DFT results

## iridium, cobalt substitutional (Co_Ir), x_Co = 3.7%
DFT (PBEsol) results
remark: doubtful
total spin moment per cell: 1.631 μ_B
max. atomic spin moment m_s: 1.116 μ_B

## SnSiGe2 (space group P-3m1), (10-10) surface, 14.3 Å film, hydrogen-capped
DFT (r2SCAN) results
EA: 4.0 eV

## MoSn4S10 (space group C2/m)
r²SCAN+rVV10 results
heat of formation: -0.6 eV per atom

## Ir3PtGe4 (space group Pm), neutral iridium vacancy (V_Ir) (site 1 of 3), vs. pure elements, 32 atoms/cell
vdW-DF-C09 results
remark: doubtful: it includes the strain energy of another functional's geometry
energy of formation: 0.7 eV

## NiC4N2H8O4 (space group C2/m), chlorine incorporated on the oxygen sublattice (Cl_O), 1/8 substitution
r²SCAN+rVV10 results
length of lattice vector a: 7.491 angstrom
length of lattice vector b: 8.530 angstrom
unit-cell parameter c: 5.476 angstrom
mean separation between the doped site and its nearest neighbour (NN): 1.792 angstrom
lattice volume change on a per-atom basis: 6.096 %

## CaTlTeI (space group R3m), sheet, 2 layers
DFT-LDA results
calculated electronic band gap: 0.8 eV

## YPd6Zn5 (space group Cmmm), (010) surface, 6.2 Å film
hybrid DFT (HSE06) results
calculated electronic band gap: 0.0 eV

## (100)-oriented Rb2AgPS4 surface (space group P-1), 11.5-Å-thick slab
HSEsol results
calculated electronic band gap: 3.4 eV
experiment: bulk Rb2AgPS4 (P-1): band gap 2.6 eV (298 K, diffuse reflectance)